NiCoLaAs2 in Cmme, gallium atom occupying an arsenic lattice site (4-fold site), 1 in 12 | HSE | density of states within about 0.4 eV of the Fermi level: 0.393 states/eV per atom
AuBa2Si in R3m, (11-20) surface plane, 4.4 Å film | r²SCAN | surface energy: 0.54 J/m2
chalcopyrite zinc silicon arsenide, germanium atom occupying a zinc lattice site, 1 in 10 | HSE | theoretical widest gap near the Fermi level: 0.959 eV | theoretical gap between filled and empty levels: 0.439 eV; vs expt.: undoped ZnSiAs2 (chalcopyrite, I-42d): band gap = 1.7 eV (298 K)
Ir3Si2 in P-3m1 | PET-OMat-S (machine-learned potential) | lowest optical phonon at the zone centre (negative if imaginary): 136.5 cm⁻¹
Al2PAs in P-6m2 | PET-OMAD-S (machine-learned potential) | lowest optical phonon at the zone centre (negative if imaginary): 177.5 cm⁻¹
antiperovskite tetramanganese nitride in Pm-3m | PET-OMat-S (machine-learned potential) | volume: 10.5 Å³/atom; vs expt.: volume = 11.57 Å³/atom (diffraction)
Ca4N2BrI in R-3m, (11-20) surface plane, 9.3 Å film | rev-vdW-DF2 | ionization energy: 3.70 eV
Ni5Sb2 in P-1, tin atom occupying an antimony lattice site (10-fold site), 1 in 8 | r²SCAN | lattice constant a: 5.392 Å | lattice constant b: 6.080 Å | lattice constant c: 6.959 Å | mean distance from the doped site to its 10 nearest neighbours: 2.608 Å | change in volume per atom: -0.093 %
InAu in P21/m, neutral gold-on-indium antisite, 24-atom cell | GGA-PBEsol (remark: doubtful: it relaxed to a cell whose proportions differ from the given one's by over 8%) | density of states within about 0.4 eV of the Fermi level: 0.322 states/eV per atom
AlCo2Ta in Fm-3m, ruthenium atom occupying a cobalt lattice site, 1 in 16 | r²SCAN | density of states within about 0.4 eV of the Fermi level: 0.217 states/eV per atom | spin polarisation near the Fermi level: 97.10 % | net spin moment of the cell: 15 μB | largest spin moment on one atom: 1.244 μB
Sc4Co in I4/m | PET-OMat-S (machine-learned potential) | energy of formation: -0.14 eV/atom
21R-silicon carbide, nitrogen atom occupying a carbon lattice site (site 3 of 7), 4.76% N | r²SCAN | theoretical widest gap near the Fermi level: 2.033 eV | theoretical gap between filled and empty levels: 0.000 eV; vs expt.: undoped SiC (21R, R3m): band gap = 2.86 eV (exciton energy gap, at 4.2 or 6 K)
zirconium monochloride (ZrCl), atomically thin sheet | r²SCAN | work function: 4.49 eV
BiIrTe in P213, (001) surface plane, 9.8 Å film | HSE | ionization energy: 4.84 eV
Y3PtGa3Sn2 in P31m, neutral C interstitial, 27-atom cell | MS-PBEl | density of states within about 0.4 eV of the Fermi level: 0.407 states/eV per atom
SnZrScC in P-6m2, nitrogen atom occupying a carbon lattice site, 1 in 8 | rMS-RPBEl | density of states within about 0.4 eV of the Fermi level: 0.335 states/eV per atom
AgKF6 in R-3m, (11-20) surface plane, 11.5 Å film | HSEsol | ionization energy: 11.40 eV
thallium tin trichloride (TlSnCl3) in R-3, neutral thallium-on-tin antisite, 30-atom cell | MS-PBEl | theoretical widest gap near the Fermi level: 1.464 eV | theoretical gap between filled and empty levels: 0.187 eV
ytterbium(II) bromide (YbBr2) in Pnnm, (010) surface plane, 6.8 Å film | TASK (remark: 4f levels left out) | ionization energy: 7.88 eV
Sn3CdSe4 in R-3m | GGA-PBEsol (remark: without LO-TO splitting) | top optical phonon: 160 cm-1
trichromium silicide (Cr3Si) in Pm-3n, antimony atom occupying a chromium lattice site, 1 in 24 | r²SCAN | density of states within about 0.4 eV of the Fermi level: 0.702 states/eV per atom
ZrTe2 in Cmc21 | HLE17 (remark: doubtful) | density of states within about 0.4 eV of the Fermi level: 0.278 states/eV per atom
Zn2OS in I-42d, (110) surface plane, 3.5 Å film | HSE | theoretical smallest direct gap: 4.013 eV
ZrIr2Pt in P4/mmm, neutral Pt vacancy, 32-atom cell | r²SCAN | density of states within about 0.4 eV of the Fermi level: 0.581 states/eV per atom
La2MoO6 in P21/c, Nb substituting for Mo, 1 in 4 | r2SCAN-L | net spin moment of the cell: 1 μB | largest spin moment on one atom: 0.215 μB
GeSi7 in R-3m, arsenic atom occupying a silicon lattice site (next to 6 Si), 1 in 28 | r²SCAN | lattice constant a: 4.900 Å | lattice constant c: 25.04 Å | mean distance from the doped site to its 6 nearest neighbours: 2.542 Å | change in volume per atom: 0.637 %
Sc2Ir3Zn in P-3m1 | HSE | theoretical band gap: 0.00 eV
V4MoIr5 in P4/mmm, (110) surface, 3.9 Å film | GGA-PBEsol | surface energy: 3.27 J/m2
rhombohedral polonium, neutral vacancy, 32-atom cell | r²SCAN | density of states within about 0.4 eV of the Fermi level: 0.558 states/eV per atom
Ni4Ti3 in R-3, lutetium atom occupying a titanium lattice site, 1 in 12 | SOGGA (remark: doubtful: it includes the strain energy of another functional's geometry) | substitution energy: 0.36 eV
BeSr2P2 in Cmc21, (100) surface plane, 5.9 Å film | HSE | ionization energy: 4.15 eV
ZnCo2Y2 in P4/mbm, neutral yttrium-on-zinc antisite, 30-atom cell | vdW-DF-C09 | density of states within about 0.4 eV of the Fermi level: 0.924 states/eV per atom